{"formula": "rhombohedral graphite (carbon)", "case": "at p = 4 GPa", "xc": "rev-vdW-DF2", "average volume per atom [Å³/atom]": 8.1, "observed": "C (R-3m) at ambient pressure: volume = 8.74 Å³/atom (diffraction)"}
{"formula": "In₂ScAlO₆", "sg": "R3̄", "xc": "PET-OMat-S (machine-learned potential)", "average volume per atom [Å³/atom]": 11.6}
{"formula": "3R-tungsten(IV) selenide", "sg": "R3m", "case": "under biaxial strain of +0.5% in the (0001) plane", "xc": "LDA", "average volume per atom [Å³/atom]": 19.7, "observed": "unstrained WSe2 (P63/mmc): volume = 20.15 Å³/atom (diffraction)"}
{"formula": "WAuSe₄", "sg": "P2/m", "xc": "GGA-PBEsol", "average volume per atom [Å³/atom]": 22.5}
{"formula": "B2NAs", "sg": "R3m", "xc": "LDA", "average volume per atom [Å³/atom]": 9.4}
{"formula": "SrNi₂Si₂N", "sg": "I4/mmm", "case": "[100] axis strained uniaxially by +1%", "xc": "HSE", "average volume per atom [Å³/atom]": 14.4}
{"formula": "half-Heusler ZrPtSn", "xc": "PET-OMat-S (machine-learned potential)", "average volume per atom [Å³/atom]": 21.9}
{"formula": "WO2", "sg": "Fm-3m", "case": "+1% biaxial strain in the (001) plane", "xc": "PET-MAD-S 1.6 (machine-learned potential)", "average volume per atom [Å³/atom]": 9.8, "observed": "unstrained WO2 (P21/c): volume = 11.09 Å³/atom (diffraction)"}
{"formula": "Rb2Cu2HfS4", "sg": "C222", "case": "+3% uniaxial strain along [001]", "xc": "LDA+U", "average volume per atom [Å³/atom]": 22.7}
{"formula": "LiFeF₄", "sg": "Cmmm", "xc": "HSE", "average volume per atom [Å³/atom]": 11.1}
{"formula": "YZrAs₂", "sg": "R3̄m", "xc": "r2SCAN+SOC", "average volume per atom [Å³/atom]": 22.2}
{"formula": "L12 Pt3Ag", "sg": "Pm-3m", "case": "+1.6% biaxial strain in the (001) plane", "xc": "EAM (force field)", "average volume per atom [Å³/atom]": 15.2, "observed": "unstrained Pt3Ag (Pm-3m): volume = 14.83 Å³/atom (diffraction)"}
{"formula": "NaICl₂", "sg": "C2/c", "xc": "r2SCAN+D4", "average volume per atom [Å³/atom]": 29.8}
{"formula": "rutile SnO2", "sg": "P42/mnm", "xc": "TM", "average volume per atom [Å³/atom]": 12.3, "observed": "volume = 11.92 Å³/atom (diffraction)"}
{"formula": "pyrochlore yttrium hafnate", "sg": "Fd3̄m", "xc": "r²SCAN", "average volume per atom [Å³/atom]": 13.0}
{"formula": "AgCuZnGeTe₄", "sg": "I4̄", "case": "under biaxial strain of -1.5% in the (001) plane", "xc": "HSE", "average volume per atom [Å³/atom]": 28.7}
{"formula": "ordered In₀.₂₅Al₀.₇₅As", "sg": "P4̄3m", "case": "[001] axis strained uniaxially by -1.6%", "xc": "GGA-PBEsol", "average volume per atom [Å³/atom]": 24.0}
{"formula": "PbGe5", "sg": "Imm2", "xc": "WC", "average volume per atom [Å³/atom]": 25.5}
{"formula": "PdTl2F6", "sg": "Fm-3m", "case": "-2.25% uniaxial strain along [110]", "xc": "r²SCAN", "average volume per atom [Å³/atom]": 17.2}
{"formula": "TiSn₃Te₄S₄", "sg": "P2/m", "xc": "r2SCAN+rVV10", "average volume per atom [Å³/atom]": 27.3}
{"formula": "K₂SeI₄", "sg": "I4/mmm", "xc": "HSE", "average volume per atom [Å³/atom]": 44.9}
{"formula": "TeSe3O8", "sg": "C2", "xc": "r²SCAN", "average volume per atom [Å³/atom]": 14.5}
{"formula": "MgLa₂Y", "sg": "P4mm", "case": "under biaxial strain of +1.6% in the (001) plane", "xc": "LDA", "average volume per atom [Å³/atom]": 29.6}
{"formula": "SrYAuS3", "sg": "Cmcm", "xc": "HSE", "average volume per atom [Å³/atom]": 22.8}
{"formula": "Ba2SrSb2", "sg": "P-3m1", "xc": "PET-MAD-S 1.6 (machine-learned potential)", "average volume per atom [Å³/atom]": 42.9}
{"formula": "SrPd₂Si₂", "sg": "I4/mmm", "xc": "LDA", "average volume per atom [Å³/atom]": 17.6}
{"formula": "PbGe₇", "sg": "Pmm2", "xc": "r²SCAN", "average volume per atom [Å³/atom]": 24.9}
{"formula": "TiRu2AgAl2", "sg": "Cmmm", "xc": "PET-OMAD-S (machine-learned potential)", "average volume per atom [Å³/atom]": 14.1}
{"formula": "TiV2C2", "sg": "R-3m", "xc": "PET-MAD-S 1.6 (machine-learned potential)", "average volume per atom [Å³/atom]": 10.5}
{"formula": "CSi₁₁", "sg": "P3m1", "xc": "PET-MAD-S 1.6 (machine-learned potential)", "average volume per atom [Å³/atom]": 18.5}
{"formula": "TiPt₂Se₅Te", "sg": "Cm", "case": "at p = 6 GPa", "xc": "rVV10", "average volume per atom [Å³/atom]": 21.5}
{"formula": "Ga₃Sn", "sg": "Pm3̄m", "xc": "LDA", "average volume per atom [Å³/atom]": 19.6}